Simulation summary

- zircon-type LuPO4 [I41/amd]: PBEsol lowest optical phonon at the zone centre (negative if imaginary) 114.5 cm⁻¹, mean lattice thermal conductivity at 300 K 14.39 W/(m K), lattice thermal conductivity across the c axis at 300 K 13.12 W/(m K), lattice thermal conductivity along the c axis at 300 K 16.93 W/(m K), mean lattice thermal conductivity at 300 K with a single isotope of each element 14.41 W/(m K) [expt.: thermal conductivity = 11.97 W/(m K) (polycrystal, 98% dense, 293 K, from thermal diffusivity and specific heat)]
- Ba2LaSbO6 [C2/m, monoclinic], at the lattice parameters of Ba2LaBiO6: PBEsol lowest optical phonon at the zone centre (negative if imaginary) 40.28 cm⁻¹, mean electronic relative permittivity 4.414, long-wavelength refractive index (mean over directions) 2.101
- 1T-TaSe2, ε = +2% along [1-100], all other strain components zero: HSE06+D3(BJ) lowest optical phonon at the zone centre (negative if imaginary) 159.9 cm⁻¹
- AlBiSe [P2_1/m, monoclinic], uniaxially strained by +2.4% along [010]: rVV10 lowest optical phonon at the zone centre (negative if imaginary) 45.75 cm⁻¹
- Ba2CuAgGe6 [Amm2]: PBEsol lowest optical phonon at the zone centre (negative if imaginary) 74.29 cm⁻¹
- BeCdGe2As4 [I-4], +1% uniaxial strain along [001]: r2SCAN lowest optical phonon at the zone centre (negative if imaginary) 71.25 cm⁻¹
- ordered Ba1.5Sr0.5AuO2Cl [Cm, monoclinic]: PBEsol lowest optical phonon at the zone centre (negative if imaginary) 40.49 cm⁻¹, mean electronic relative permittivity 3.818, long-wavelength refractive index (mean over directions) 1.954
- AlB2-type ZrB2 [P6/mmm, hexagonal], uniaxially strained by -1.6% along [1-100]: PBEsol lowest optical phonon at the zone centre (negative if imaginary) 457.5 cm⁻¹
- ZrTe [I4_1md, tetragonal]: LDA lowest optical phonon at the zone centre (negative if imaginary) 109.6 cm⁻¹
- Kr [P6_3/mmc, hexagonal], under 1 GPa pressure: r2SCAN+D3(BJ) lowest optical phonon at the zone centre (negative if imaginary) 35.04 cm⁻¹
- NaBTiO4 [I-4, tetragonal]: PET-OMat-S (machine-learned potential) lowest optical phonon at the zone centre (negative if imaginary) 124.4 cm⁻¹, mean lattice thermal conductivity at 300 K 3.165 W/(m K), lattice thermal conductivity across the c axis at 300 K 3.535 W/(m K), lattice thermal conductivity along the c axis at 300 K 2.423 W/(m K), mean lattice thermal conductivity at 300 K with a single isotope of each element 3.167 W/(m K)
- NbRhSi [F-43m, cubic]: SevenNet-l3i5+D3(BJ) (machine-learned potential) lowest optical phonon at the zone centre (negative if imaginary) 222.9 cm⁻¹
- CaTi2O5 [C2]: MACE-MPA-0 (machine-learned potential) lowest optical phonon at the zone centre (negative if imaginary) -76.52 cm⁻¹
- tetragonal zircon BiVO4: PBEsol lowest optical phonon at the zone centre (negative if imaginary) 70.13 cm⁻¹
- HfAgZn2 [F-43m, cubic]: PET-OMat-S (machine-learned potential) lowest optical phonon at the zone centre (negative if imaginary) 120.2 cm⁻¹
- Sr2Mg3O5 [Immm, orthorhombic]: SevenNet-l3i5+D3(BJ) (machine-learned potential) lowest optical phonon at the zone centre (negative if imaginary) -28.73 cm⁻¹
- HgTl2PbBr4 [C2/m]: PET-OMat-S (machine-learned potential) lowest optical phonon at the zone centre (negative if imaginary) 15.24 cm⁻¹
- Al4PNSb2 [P-4m2, tetragonal]: LDA lowest optical phonon at the zone centre (negative if imaginary) 54.36 cm⁻¹
- Ga3BP4 [P-4m2, tetragonal], biaxially strained by +2.25% in the (001) plane: PBEsol lowest optical phonon at the zone centre (negative if imaginary) 88.90 cm⁻¹
- orthorhombic perovskite LaYO3, under 9 GPa pressure: r2SCAN+D3(BJ)-ATM lowest optical phonon at the zone centre (negative if imaginary) 74.55 cm⁻¹, mean electronic relative permittivity 4.300, long-wavelength refractive index (mean over directions) 2.074
- WTi2VC4 [R3m, rhombohedral]: PBEsol lowest optical phonon at the zone centre (negative if imaginary) 106.2 cm⁻¹
- Y6InBiO2 [Fm-3m, cubic], uniaxially strained by -0.5% along [110]: HSE06 lowest optical phonon at the zone centre (negative if imaginary) 66.48 cm⁻¹
- MgZr3O [Pm-3m, cubic]: HSE06 lowest optical phonon at the zone centre (negative if imaginary) -160.2 cm⁻¹
- MoCo2 [Immm, orthorhombic], +3% biaxial strain in (001), no Poisson relaxation: r2SCAN lowest optical phonon at the zone centre (negative if imaginary) 140.5 cm⁻¹